Calculations on a (110) film of CoFe (about 8 Å thick) with PBEsol yield a magnetization M of 2.22 μB per atom.

With LDA, we obtain for AgCrS2 (R3m) a magnetization M of 0.75 μB per atom.

With PBE, we obtain for the (111) face of nickel (Ni) (10.2 Å film) a magnetization M of 0.65 μB per atom.

Calculations on a (0001)-oriented film of CoNi2 (about 12 Å thick ({111} on the underlying cubic axes), with Ru for the outermost Ni) with PBEsol yield a magnetization M of 0.63 μB per atom.

Calculations on the (110) surface of FePtNi2 (Pmmm) (8.3 Å film) with PBE yield a magnetization M of 1.12 μB per atom.

With r2SCAN, we obtain for the (110) surface of L10 NiFe (P4/mmm) (3.5 Å film) a magnetization M of 1.91 μB per atom.

With LDA (VWN), we obtain for CdEuInSb2 (P3m1, trigonal) a magnetization M of 1.38 μB per atom.

With PBE, we obtain for a (010)-oriented B2FeNi surface (Amm2, orthorhombic) (8.7 Å film) a magnetization M of 0.34 μB per atom.

With PBE, we obtain for the (001) surface of epsilon-FeSi (P213) (8.8 Å film) a magnetization M of 0.26 μB per atom.

Calculations on CoMnS2 (P-3m1, trigonal) with PBEsol yield a magnetization M of 0.55 μB per atom.

With r2SCAN+rVV10, we obtain for CoSnO3 (R-3) a magnetization M of 0.60 μB per atom.

Calculations on a (010)-oriented Se4VZr surface (Pc, monoclinic) (12.6 Å film) with PBEsol yield a magnetization M of 0.17 μB per atom.

With PBEsol, we obtain for a (100)-oriented FeNi3 surface (I4/mmm, tetragonal) (3.5 Å film) a magnetization M of 1.29 μB per atom.

With HSE06, we obtain for the (110) face of chromium tantalate (CrTaO4) (I41md, tetragonal) (4.6 Å film) a magnetization M of 0.50 μB per atom.

Calculations on a (100)-oriented film of Ag3Ni2 (about 8 Å thick, with Cu for the outermost Ag) with PBE yield a magnetization M of 0.08 μB per atom.

With PBEsol, we obtain for a (010)-oriented Cl4MnNa2 surface (Pbam, orthorhombic) (11.7 Å film) a magnetization M of 0.71 μB per atom.

With PBEsol, we obtain for the (110) surface of bcc Fe (Im-3m) (17.7 Å film) a magnetization M of 2.21 μB per atom.

Calculations on the (010) face of iron tetraboride (FeB4) (Pnnm, orthorhombic) (13.2 Å film) with PBEsol yield a magnetization M of 0.03 μB per atom.

With LDA, we obtain for an atomically thin sheet of Se4SnV (P2/m, monoclinic) (2 layers) a magnetization M of 0.14 μB per atom.

Calculations on CeAlSi (I41md) with PBEsol yield a magnetization M of 0.29 μB per atom.

Calculations on a (0001)-oriented dhcp cobalt surface (P63/mmc, hexagonal) (9.9 Å film) with PBEsol yield a magnetization M of 1.64 μB per atom.

With r2SCAN, we obtain for a (010)-oriented B4Mn2W surface (Immm, orthorhombic) (7.7 Å film) a magnetization M of 0.70 μB per atom.

With LDA (VWN), we obtain for a (111)-oriented L12 FePd3 surface (8.8 Å film) a magnetization M of 1.05 μB per atom.

Calculations on FeGeO6PbTa (F-43m, cubic) with RPBE yield a magnetization M of 0.49 μB per atom.

Calculations on Co2PdNi (Pmmm) with PBE yield a magnetization M of 1.15 μB per atom.

With r2SCAN, we obtain for B20 manganese monosilicide a magnetization M of 0.95 μB per atom. When MnSi (P213) is measured, the saturation moment per atom is 0.2 μB (B20, spontaneous moment per Mn; helimagnetic in zero field).

With PBE, we obtain for CaGe2Mn2 (I4/mmm, tetragonal) a magnetization M of 0.86 μB per atom.

With PBEsol, we obtain for AsCoMn (Pmm2, orthorhombic) a magnetization M of 0.99 μB per atom.

Calculations on an atomically thin sheet of BrClNi (R3m, rhombohedral) (2 layers) with PBE+D3(BJ) yield a magnetization M of 0.67 μB per atom.

With PBEsol, we obtain for MnZnSe2 (P-3m1) a magnetization M of 1.20 μB per atom.

Calculations on NbNiO4 (P2/c, monoclinic) with r2SCAN+rVV10 yield a magnetization M of 0.17 μB per atom.

With WC, we obtain for CoMnP (Pnma, orthorhombic) a magnetization M of 0.98 μB per atom. In the lab, it shows a saturation moment per atom of 1.01 μB (powder, magnetization).